Compound; Space group; System; Method; Result; measured
C14 Laves phase UNi₂; -; -; r2SCAN meta-GGA; heat of formation -0.23 eV atom⁻¹; formation enthalpy -113.7 kJ/mol (295 K, solution calorimetry in liquid aluminium)
Hf₃N₂; P6₃mc; -; r2SCAN+rVV10; heat of formation -1.63 eV atom⁻¹; -
VCl₃·6H₂O; P2₁/c; -; r2SCAN+rVV10; compression modulus 22 GPa; -
defect chalcopyrite CdGa2S4; I-4; neutral S vacancy; HSE06 hybrid DFT; M_tot(with vacancy) − M_tot(pristine) 0.00 μ_B; -